First-principles data

CaCd₂ZnS₄ (space group R3m) by HISS -> calculated smallest direct gap 2.919 eV, hole mass (harmonic mean over directions) 0.656 m_e
ScAgCuIn (space group F-43m) by BEEF-vdW -> density of states within about 0.2 eV of the Fermi level 0.415 states/eV per atom, mean Fermi velocity 5.727 10⁵ m/s
CoNi₃Ga₄Ge₄ (space group I-42m) by DFT-LDA (remark: doubtful: it includes the strain energy of another functional's geometry) -> energy of formation -0.25 eV/atom
SNF (space group P-42₁c), at 4 GPa by DD-r²SCANH -> calculated band gap 5.98 eV
BaRhZn2 (space group R-3m) by HSE03+SOC (remark: doubtful) -> mean Fermi velocity 4.823 10⁵ m/s
Cu₂ZnSiS₂Te₂ (space group C2) by GGA-PBEsol -> transverse speed of sound in a polycrystal 2.420 km/s, elastic Debye temperature 290.5 K
Ba2CdTeO6 (space group R-3) by SevenNet-0+D3(BJ) (machine-learned potential) (remark: without LO-TO splitting) -> top optical phonon 701 cm-1; vs expt.: Ba2CdTeO6 (Fm-3m): highest zone-centre phonon 745 cm⁻¹ (powder, Raman)
ordered Cd₀.₅Zn₀.₅S₀.₇₅Te₀.₂₅ (space group R3m), -3% biaxial strain in the (0001) plane, other dimensions held by SG4 (remark: without LO-TO splitting) -> top optical phonon 349 cm-1